PdNi<sub>2</sub>Al (P4/mmm, tetragonal), -1% uniaxial strain along [001]
functional: rSCAN
calculated band gap: 0.0 eV

Re<sub>4</sub>S<sub>4</sub>TeSe<sub>3</sub> (R3m, rhombohedral)
functional: DFT-HSE06
calculated band gap: 0.5 eV

K<sub>4</sub>ZnNiSe<sub>4</sub> (C2/m, monoclinic)
functional: DFT-HSE06
calculated band gap: 1.3 eV

K<sub>3</sub>AgCl<sub>4</sub> (Cmmm, orthorhombic)
functional: GW (G0W0@HSE06)
calculated band gap: 6.1 eV

Pt<sub>3</sub>Li<sub>2</sub> (P-3m1, trigonal), on the lattice of Pt3Ag2
functional: MS0
calculated band gap: 0.0 eV

HfZrCu<sub>2</sub> (P4mm, tetragonal), on the lattice of HfZrAg2
functional: DFT-HSE06
calculated band gap: 0.0 eV

Pt2Si (Immm)
functional: HISS
calculated band gap: 0.0 eV

LuCuO<sub>2</sub> (R-3m, rhombohedral)
functional: DD-RSH-CAM
calculated band gap: 4.7 eV

InAl<sub>2</sub>PAs<sub>2</sub> (I-4m2, tetragonal), at 3 GPa
functional: DFT-HSE06
calculated band gap: 2.0 eV

Zr<sub>6</sub>Al<sub>3</sub>CN<sub>2</sub> (C2/m, monoclinic)
functional: DFT-PBEsol
calculated band gap: 0.0 eV

As<sub>2</sub>Te<sub>5</sub> (C2/m, monoclinic)
functional: DFT (LDA)
calculated band gap: 0.0 eV

Fr<sub>4</sub>Na<sub>4</sub>Te<sub>3</sub>Se (I4mm, tetragonal), +3% uniaxial strain along [110]
functional: HISS
calculated band gap: 2.7 eV

LiIr<sub>2</sub> (Fd-3m, cubic)
functional: rMS-RPBEl
calculated band gap: 0.0 eV

SiP (R-3m, rhombohedral), +1% biaxial strain in the (0001) plane
functional: sX-LDA
calculated band gap: 0.6 eV
experimental value: unstrained SiP (Cmc21): band gap = 1.71 eV

NbIr (P2/m, monoclinic)
functional: LDA (VWN)
calculated band gap: 0.0 eV
experimental value: NbIr (phase not stated): band gap = 0 eV (a metal, no gap)

HfMoCN (Pmn21)
functional: r²SCAN+D3(BJ)
calculated band gap: 0.0 eV

Zn<sub>6</sub>S<sub>3</sub>Se<sub>2</sub>Te (P3m1, trigonal), +1.5% biaxial strain in the (0001) plane
functional: DFT-HSE06
calculated band gap: 1.3 eV

MgBe<sub>2</sub>S<sub>3</sub> (Cc, monoclinic)
functional: mBJ
calculated band gap: 4.4 eV

Ti<sub>2</sub>Ni (I4/mmm, tetragonal), +1.2% biaxial strain in the (001) plane
functional: r²SCAN+rVV10
calculated band gap: 0.0 eV

YAg<sub>2</sub>Si<sub>2</sub> (Fmmm, orthorhombic)
functional: HSEsol
calculated band gap: 0.0 eV

TaBiV<sub>2</sub>O<sub>10</sub> (Amm2, orthorhombic)
functional: evGW0@r²SCAN
calculated band gap: 2.6 eV

Ga4Al2BP7 (R3m)
functional: WC
calculated band gap: 0.7 eV

In<sub>3</sub>GaSeS<sub>3</sub> (Pm, monoclinic), -3% biaxial strain in the (001) plane
functional: WC
calculated band gap: 1.5 eV

HfZr<sub>3</sub>Au<sub>2</sub> (P4mm, tetragonal)
functional: vdW-DF3-opt1
calculated band gap: 0.0 eV